Simulation summary

Formula; Symmetry; Theory; Remark; E_f [eV per atom]; lab value
IrCo4; I4/mmm, No. 139; PET-OMat-S (machine-learned potential); -; 0.06; -
BaInGa2Ge; C2, No. 5; DFT (PBEsol); -; -0.40; -
ZrSnSe4; Pmn21, No. 31; PET-OMat-S (machine-learned potential); doubtful: it includes the strain energy of another functional's geometry; -0.78; -
Co3Ni3Cu10; Cmmm, No. 65; PET-OMat-S (machine-learned potential); -; 0.12; -
KPtF6; R-3; DFT (PBEsol); -; -1.76; -
TiPtCoCu; P21/m, No. 11; SCAN+rVV10; doubtful: it includes the strain energy of another functional's geometry; -0.48; -
Hf2ZrCo3; P4/mmm, No. 123; PET-OMat-S (machine-learned potential); -; -0.37; -
Rh4Ni; I4/m, No. 87; DFT (PBEsol); -; 0.02; -
WTi2SiC4; P3m1; SOGGA; doubtful: it includes the strain energy of another functional's geometry; 0.11; -
LiPF6; Fm-3m, No. 225; HSE06 hybrid DFT; -; -2.89; LiPF6 (R-3): formation enthalpy = -2296 kJ/mol (298.15 K)
Ba3AlGaGeSi; Cc, No. 9; MACE-MPA-0 (machine-learned potential); -; -0.47; -
Ag2Se; Pnma, No. 62; r²SCAN+D3(BJ)-ATM; -; -0.12; Ag2Se (P212121): formation enthalpy = -42.8 kJ/mol (at 298 K, by solid-state galvanic cell measurements)